Calculated properties

| compound | symmetry | theory | result | measured |
|---|---|---|---|---|
| Tl2TeI6 | P21/c | PBEsol | E_f -0.35 eV/atom | - |
| Sr(N3)2 | Fddd | HSE06+D3 | a 6.093 Å; unit-cell edge length b 11.513 Å; c-axis length 11.712 Å | a = 6.12, b = 11.546, c = 11.826 Å (single crystal, single-crystal X-ray diffraction, on the paper's own axes) |
| CeNaP2Se6 | P21/c | AM05 | a 12.336 Å; unit-cell edge length b 7.732 Å; c-axis length 11.625 Å; unit cell parameter beta 112.72 degrees | - |
| gaspéite (NiCO3) | - | PBE | a 4.637 Å; c-axis length 14.887 Å | a = 4.598, c = 14.723 Å (calcite type, 299 K, X-ray diffraction) |